First-principles data

According to AM05, Al3P2As in Pmm2 has a computed band gap of 1.2 eV. According to PBEsol, TaMoSi3C5 in R3m has a computed band gap of 0.0 eV. At the HSEsol level, AgCuHgSiTe4 in I-4 shows a computed band gap of 0.7 eV. According to optB88-vdW, WPt5 in P-62m (+2% uniaxial strain along [1-100]) has a computed band gap of 0.0 eV. According to HSE06, SnFBr in P21/m has a computed band gap of 2.9 eV. According to HSE06, TaRu2Sb in P4/mmm (on the lattice of HfRu2Sb) has a computed band gap of 0.0 eV. According to HISS, AcCuF6 in C2/m (at p = 10 GPa) has a computed band gap of 5.0 eV. At the HISS level, Sc2WN4 in Fddd shows a computed band gap of 2.3 eV. According to r²SCAN, Ca2MgSnN in P4/mmm has a computed band gap of 0.0 eV. According to OFR2, In3GaAlSb5 in R3m (sheared by +1.5% between the [0001] and [1-100] axes) has a computed band gap of 0.0 eV. At the PBEsol level, Ba2InAuAs2 in P-6m2 (using the Ba2AgAuAs2 cell parameters) shows a computed band gap of 0.0 eV. At the HISS level, AuSn in Pm-3m shows a computed band gap of 0.0 eV. Experiment gives AuSn (B8_1, P63/mmc) a band gap of 0 eV (a metal, no gap). At the vdW-DF3-opt2 level, MgTe in F-43m shows a computed band gap of 2.4 eV. Measurements on it find a band gap of 3.6 eV. According to HISS, Mo5Al in Cmmm has a computed band gap of 0.0 eV. At the r²SCAN+D3(BJ) level, CaCdH2O2F2 in Pm shows a computed band gap of 3.9 eV. According to LDA, W2Nb2GeSi7 in P4mm has a computed band gap of 0.0 eV.